Simulation summary

Calculations on Si₃GeO₈ [P2] with LAK yield a hole conductivity effective mass (directional harmonic mean) of 1.079 m_e.

Calculations on Fe₂Ti₂Ba₂As₄O [I4/mmm] (+1.2% (001) biaxial strain) with GGA-PBE (remark: doubtful) yield a unit-cell edge length a of 4.083 Å, a c of 26.65 Å, a density of 5.965 g/cm3, a ⟨d_NN⟩ of 2.519 Å, a minimum distance from O to its nearest neighbors of 2.041 Å and a maximum distance from O to its first-shell neighbors of 2.041 Å. When unstrained Fe2Ti2Ba2As4O (I4/mmm) is measured, a = 4.028, c = 27.344 Å (298 K, diffraction).

With r²SCAN, we obtain for VZnLi₂F₇ [Imma] a net magnetic moment μ of 0.18 μ_B/atom.

With GGA-PBEsol, we obtain for a two-dimensional structure of InSe (uniaxial strain ε_yy = +1.2%, y in-plane and ⊥ shortest lattice vector) an electron affinity of 4.58 eV.

With r²SCAN, we obtain for HgZnS₂ [R3m] a density of 6.050 g/cm3, a ⟨d_NN⟩ of 2.387 Å, a unit-cell edge length a of 3.977 Å, a c of 19.85 Å and an average nearest-neighbor distance at the 4-coordinate Zn site of 2.377 Å.

With r2SCAN+D3(BJ), we obtain for BiSb7 [R3m] a shear modulus (VRH average) of 25.43 GPa, an E_VRH of 62.65 GPa, a c11 of 97.10 GPa, a c12 of 25.61 GPa, a c13 of 24.08 GPa and a c33 of 40.39 GPa.

With GGA-PBE, we obtain for Zr3TiO8 [I-42m] (+1.5% biaxial strain in the (001) plane) (remark: doubtful) a hole conductivity effective mass (directional harmonic mean) of 1.708 m_e.

With DFT-LDA, we obtain for Ti [Im-3m] a density of electronic states g(E) within roughly 0.2 eV on either side of the Fermi level of 1.995 states/eV per atom, a Fermi velocity averaged over the Fermi surface of 3.282 10⁵ m/s, a c11 of 110.5 GPa, a c12 of 123.7 GPa and a c44 of 33.55 GPa.

Calculations on Ga8P5As3 [Pm] with SevenNet-l3i5 (machine-learned potential) yield a mean atomic volume of 21.8 Å3/atom.

With revPBE, we obtain for Cu₃Mg₃S₅Se [P3m1] a calculated band gap of 0.00 eV.

Calculations on hexagonal Rb3Sb [P63/mmc] with GGA-PBEsol yield a unit-cell edge length a of 6.289 Å, a c of 11.13 Å, a density of 3.295 g/cm3, a ⟨d_NN⟩ of 3.662 Å, a minimum distance from Sb to its nearest neighbors of 3.631 Å and a maximum distance from Sb to its first-shell neighbors of 4.084 Å. As measured, Rb3Sb (P63/mmc) has a = 6.29, c = 11.17 Å (Na3As type). As measured, Rb3Sb (cubic) has a density of 3.64 g/cm³ (X-ray density).

Calculations on VTaSiGe [Pmm2] with SevenNet-l3i5 (machine-learned potential) (remark: doubtful: it relaxed to a cell whose proportions differ from the given one's by over 8%) yield an enthalpy of formation of -0.28 eV/atom.

Calculations on Ta₂HfZnO₈ [P2] with GGA-PBE yield an average nearest-neighbor distance at the 6-coordinate Zn site of 2.173 Å.

Calculations on Nb₂CSi [R3̄m] with GGA-PBE yield a mean atomic volume of 14.3 Å3/atom.

With PET-OMat-S+D3(BJ) (machine-learned potential), we obtain for CdSc₄As₄S [R3m] a minimum optical phonon frequency ω_min at the Γ point (imaginary modes negative) of 12.89 1/cm.

With GGA-PBEsol, we obtain for ScYN2 [P3m1] a bulk modulus of 141 GPa.

With RPBE, we obtain for CoCuLi₄O₄ [P2/m] a highest spin moment of any atom of 1.028 Bohr magnetons.

With GGA-PBEsol, we obtain for GaInSc₂O₆ [R3] a c33 of 252.6 GPa, a c44 of 74.11 GPa, a Hill-averaged Poisson ratio of 0.318, a polycrystalline longitudinal sound velocity of 7.281 km s⁻¹, a transverse sound velocity v_t of the polycrystalline aggregate of 3.761 km s⁻¹ and a Debye temperature Θ_D from the average sound velocity of 557.3 K.

Calculations on ZnCaF₄ [Cmmm] with PBE+D3(BJ) yield a mean atomic volume of 13.9 Å3/atom. In experiments on ZnCaF4 (I41/a), the volume is 13.00 Å³/atom (diffraction).

Calculations on a two-dimensional structure of C with PET-OMAD-S (machine-learned potential) (remark: without LO-TO splitting) yield a highest optical phonon frequency at Γ of 1575 1/cm.

Calculations on Mg2Cd3Zn3O8 [P3m1] (-2.4% uniaxial strain along [0001]) with DFT-LDA yield a calculated direct gap E_g,dir of 0.316 eV.

With PET-MAD-S 1.6 (machine-learned potential), we obtain for GeF₂ [P2₁2₁2₁] a mean atomic volume of 16.7 Å3/atom. In the lab, GeF2 (P212121) shows a volume of 16.73 Å³/atom (diffraction).

With GGA-PBEsol, we obtain for Zn₄S₃Te [Cm] (-2% (001) biaxial strain) a total energy per atom referenced to zero strain of 6.443 meV atom⁻¹ and a ⟨σ_∥⟩ (tension positive) of -2.338 GPa.

With MACE-MPA-0 (machine-learned potential), we obtain for CuTa [C2/m] an enthalpy of formation of 0.24 eV/atom.

Calculations on TiSi₃O₈ [P4̄m2] (+2% [001] uniaxial strain, lateral dimensions fixed) with PBEsol+D3(BJ)-ATM yield an electron band mass of 3.38 m_e.

With r2SCAN+rVV10, we obtain for Bi4S3Te3 [C2/m] (remark: doubtful: the gap is so narrow that the bands may be crossed or inverted) a calculated direct gap E_g,dir of 0.163 eV. Experiment gives Bi2Te1.5S1.5 (alloy, R-3m) a band gap of 0.2 eV (ARPES at 10-80 K).

Calculations on SnGeSi4 [Imm2] (-2.25% biaxial strain in the (001) plane) with GGA-PBEsol yield a minimum optical phonon frequency ω_min at the Γ point (imaginary modes negative) of 66.94 1/cm.

With GGA-PBE, we obtain for AlScN₂ [P4/mmm] (+1.6% (110) biaxial strain) (remark: without LO-TO splitting) a highest optical phonon frequency at Γ of 584 1/cm.

With r²SCAN, we obtain for Zn₂TeSe [P3m1] an enthalpy of formation of -0.68 eV/atom.

Calculations on TaAg₃Sb₂O₉ [P3̄m1] (in the Na₃TaSb₂O₉ lattice) with DFT-LDA yield a ⟨d_NN⟩ of 2.104 Å and an average nearest-neighbor distance at the 12-coordinate Ag site of 2.749 Å.

Calculations on Al₃InO₆ [R3] (+2.4% biaxial strain in (0001), no Poisson relaxation) with GGA-PBEsol yield an electron band mass of 0.33 m_e.

With PBE+U, we obtain for Mn₂KRb₂O₄ [Cmcm] a net magnetic moment μ of 0.78 μ_B/atom.